First-principles data

| Compound | Symmetry | Method | Result | experiment |
|---|---|---|---|---|
| C24H24CuN6O14S2 | No. 2 | r2SCAN+rVV10 shifted to the HSE06 gap | long-wavelength refractive index 1.74; high-frequency dielectric constant 3.03; 589 nm refractive index 1.78; double refraction at long wavelengths 0.208; birefringence at 589 nm 0.227; constringence 27 | - |
| SrAsH | No. 11 | r2SCAN shifted to the HSE06 gap | long-wavelength refractive index 2.49; high-frequency dielectric constant 6.21; 589 nm refractive index 2.90; double refraction at long wavelengths 0.065; birefringence at 589 nm 0.190; direct-transition absorption onset at α = 1 × 10⁴ cm⁻¹ 2.25 eV | - |
| Ba5B4O10F2 | No. 15 | r2SCAN shifted to the HSE06 gap | long-wavelength refractive index 1.70; high-frequency dielectric constant 2.88; 589 nm refractive index 1.71; double refraction at long wavelengths 0.023; birefringence at 589 nm 0.024; constringence 62 | - |
| C11H15Cl2NO6 | No. 2 | r2SCAN+rVV10 shifted to the HSE06 gap | long-wavelength refractive index 1.78; high-frequency dielectric constant 3.19; 589 nm refractive index 1.91; double refraction at long wavelengths 0.395; birefringence at 589 nm 0.496; direct-transition absorption onset at α = 1 × 10⁴ cm⁻¹ 2.38 eV | - |
| La2NiIrO6 | No. 2 | r2SCAN+U shifted to the HSE06 gap | long-wavelength refractive index 2.43; high-frequency dielectric constant 5.92; 589 nm refractive index 2.36; double refraction at long wavelengths 0.211; birefringence at 589 nm 0.398; direct-transition absorption onset at α = 1 × 10⁴ cm⁻¹ 1.65 eV | - |
| NH4CH2O2N | Ibam | r2SCAN+rVV10 shifted to the HSE06 gap | long-wavelength refractive index 1.56; high-frequency dielectric constant 2.44; 589 nm refractive index 1.58; double refraction at long wavelengths 0.154; birefringence at 589 nm 0.161; constringence 65 | - |
| cobalt(III) fluoride (CoF3) | No. 21 | r2SCAN+U shifted to the HSE06 gap | long-wavelength refractive index 1.63; high-frequency dielectric constant 2.66; 589 nm refractive index 1.68; double refraction at long wavelengths 0.048; birefringence at 589 nm 0.055; constringence 19 | CoF3 (R-3c): refractive index = 1.703 (at 589 nm, in the basal plane) |
| FrV2SbO8 | No. 147 | r2SCAN shifted to the HSE06 gap | long-wavelength refractive index 1.84; high-frequency dielectric constant 3.38; 589 nm refractive index 1.88; double refraction at long wavelengths 0.084; birefringence at 589 nm 0.090; constringence 28 | - |
| Cu2MgSnTe4 | No. 121 | r2SCAN+rVV10 shifted to the HSE06 gap | long-wavelength refractive index 3.21; high-frequency dielectric constant 10.3; 589 nm refractive index 2.87; double refraction at long wavelengths 0.193; birefringence at 589 nm 0.287; direct-transition absorption onset at α = 1 × 10⁴ cm⁻¹ 0.96 eV | - |
| Ba3Bi2 | No. 167 | r2SCAN+rVV10 shifted to the HSE06 gap | long-wavelength refractive index 2.84; high-frequency dielectric constant 8.05; 589 nm refractive index 3.62; double refraction at long wavelengths 0.127; birefringence at 589 nm 0.092; direct-transition absorption onset at α = 1 × 10⁴ cm⁻¹ 1.21 eV | - |
| FeTi2(PO4)3 | R-3c | r2SCAN+U shifted to the HSE06 gap | long-wavelength refractive index 2.78; high-frequency dielectric constant 7.73; 589 nm refractive index 1.77; double refraction at long wavelengths 2.132; birefringence at 589 nm 0.315; direct-transition absorption onset at α = 1 × 10⁴ cm⁻¹ 0.51 eV | - |
| germania (GeO2) | No. 60 | r2SCAN shifted to the HSE06 gap | long-wavelength refractive index 1.92; high-frequency dielectric constant 3.70; 589 nm refractive index 1.95; double refraction at long wavelengths 0.049; birefringence at 589 nm 0.048; constringence 50 | GeO2 (P42/mnm): electronic permittivity = 4.4 (along c); GeO2 (amorphous): refractive index = 1.61 (at 587.1 nm); GeO2 (hexagonal, P3121): size of the birefringence = 0.04 |
| Na3LaSm2Se6 | C2/m | r2SCAN+rVV10 shifted to the HSE06 gap | long-wavelength refractive index 2.38; high-frequency dielectric constant 5.64; 589 nm refractive index 2.54; double refraction at long wavelengths 0.132; birefringence at 589 nm 0.175; constringence 10 | - |
| Rb2KNa3Br6 | No. 12 | r2SCAN+rVV10 shifted to the HSE06 gap | long-wavelength refractive index 1.65; high-frequency dielectric constant 2.73; 589 nm refractive index 1.68; double refraction at long wavelengths 0.006; birefringence at 589 nm 0.007; constringence 37 | - |
| Pd(O2)F2 | P-1 | r2SCAN+rVV10 shifted to the HSE06 gap | long-wavelength refractive index 2.59; high-frequency dielectric constant 6.73; 589 nm refractive index 3.50; double refraction at long wavelengths 1.289; birefringence at 589 nm 2.740; direct-transition absorption onset at α = 1 × 10⁴ cm⁻¹ 2.21 eV | - |
| C13H13ClN2O3 | No. 4 | r2SCAN+rVV10 shifted to the HSE06 gap | long-wavelength refractive index 1.77; high-frequency dielectric constant 3.13; 589 nm refractive index 1.82; double refraction at long wavelengths 0.242; birefringence at 589 nm 0.282; constringence 18 | - |
| K7O2I2Br | No. 139 | r2SCAN+rVV10 shifted to the HSE06 gap | long-wavelength refractive index 1.68; high-frequency dielectric constant 2.83; 589 nm refractive index 1.73; double refraction at long wavelengths 0.010; birefringence at 589 nm 0.008; direct-transition absorption onset at α = 1 × 10⁴ cm⁻¹ 2.56 eV | - |
| NiCr2Se4 | No. 12 | r2SCAN shifted to the HSE06 gap | long-wavelength refractive index 3.96; high-frequency dielectric constant 15.7; 589 nm refractive index 3.49; double refraction at long wavelengths 0.382; birefringence at 589 nm 1.114; direct-transition absorption onset at α = 1 × 10⁴ cm⁻¹ 1.04 eV | - |
| CeCuSbH | P3m1 | r2SCAN shifted to the HSE06 gap | long-wavelength refractive index 4.00; high-frequency dielectric constant 16.0; 589 nm refractive index 4.82; double refraction at long wavelengths 0.059; birefringence at 589 nm 0.336; direct-transition absorption onset at α = 1 × 10⁴ cm⁻¹ 1.26 eV | - |
| Mg3MoO6 | R3 | r2SCAN shifted to the HSE06 gap | long-wavelength refractive index 2.11; high-frequency dielectric constant 4.47; 589 nm refractive index 2.20; double refraction at long wavelengths 0.025; birefringence at 589 nm 0.029; constringence 17 | - |
| C8H7CoNO5 | No. 2 | r2SCAN+rVV10 shifted to the HSE06 gap | long-wavelength refractive index 1.78; high-frequency dielectric constant 3.17; 589 nm refractive index 1.83; double refraction at long wavelengths 0.363; birefringence at 589 nm 0.405; constringence 24 | - |
| C8H11N5 | No. 2 | r2SCAN+rVV10 shifted to the HSE06 gap | long-wavelength refractive index 1.74; high-frequency dielectric constant 3.03; 589 nm refractive index 1.77; double refraction at long wavelengths 0.405; birefringence at 589 nm 0.442; constringence 31 | - |
| PmTb3N4 | No. 13 | r2SCAN shifted to the HSE06 gap | long-wavelength refractive index 3.33; high-frequency dielectric constant 11.1; 589 nm refractive index 2.82; double refraction at long wavelengths 0.014; birefringence at 589 nm 0.016; direct-transition absorption onset at α = 1 × 10⁴ cm⁻¹ 0.94 eV | - |
| Hf2NiPdSn2 | No. 6 | r2SCAN shifted to the HSE06 gap | long-wavelength refractive index 4.29; high-frequency dielectric constant 18.4; 589 nm refractive index 4.59; double refraction at long wavelengths 0.029; birefringence at 589 nm 0.051; direct-transition absorption onset at α = 1 × 10⁴ cm⁻¹ 1.25 eV | - |